According to GGA-PBEsol, Ba2CuO3 (Immm, No. 71) has an average volume per atom of 16.5 Å³ per atom.

According to HSE, BaCaCd2Zn2 (P-3m1, No. 164) has an average volume per atom of 28.2 Å³ per atom.

At the MACE-MPA-0 (machine-learned potential) level, SrMgAsBr (P4/nmm) shows an average volume per atom of 28.4 Å³ per atom.

According to HSEsol, Ge7Si3 (R3m, No. 160) (biaxially strained by +1.6% in the (11-20) plane) has an average volume per atom of 22.1 Å³ per atom.

At the HSE06+D3(BJ) level, SSb4Se4Te (P2/m, No. 10) shows an average volume per atom of 25.7 Å³ per atom.

At the WC level, Zr2Ti2PbSb (I4mm) shows an average volume per atom of 20.8 Å³ per atom.

According to GGA-PBEsol, Ag3AuNb (Cm, No. 8) has an average volume per atom of 16.8 Å³ per atom.

At the GGA-PBEsol level, CaNa2Se4Si (I-42m, No. 121) shows an average volume per atom of 23.3 Å³ per atom.

At the HISS level, Br2Cl4InRbSn (C2, No. 5) shows an average volume per atom of 35.6 Å³ per atom.

At the r²SCAN level, BaCu3O4 (Cmmm, No. 65) ([001] axis strained uniaxially by +1.5%) shows an average volume per atom of 15.1 Å³ per atom. In the lab, unstrained BaCu3O4 (Cmmm) shows a volume of 14.80 Å³/atom (diffraction).

According to r²SCAN, Au2BaCaP2 (P-3m1, No. 164) has an average volume per atom of 23.1 Å³ per atom.

According to r²SCAN, Hf3ZrN4 (Cmmm) has an average volume per atom of 11.7 Å³ per atom.

According to HSE, CaCu2P2 (I4/mmm, No. 139) has an average volume per atom of 15.8 Å³ per atom.

At the GGA-PBEsol level, Cd2CsP2Rb (P4mm, No. 99) (biaxially strained by -1.6% in the (001) plane) shows an average volume per atom of 27.4 Å³ per atom.

At the GGA-PBEsol level, BeCdP4Si2 (I-4, No. 82) shows an average volume per atom of 18.7 Å³ per atom.

At the r²SCAN level, SnTe4Zn3 (I-42m, No. 121) shows an average volume per atom of 32.4 Å³ per atom.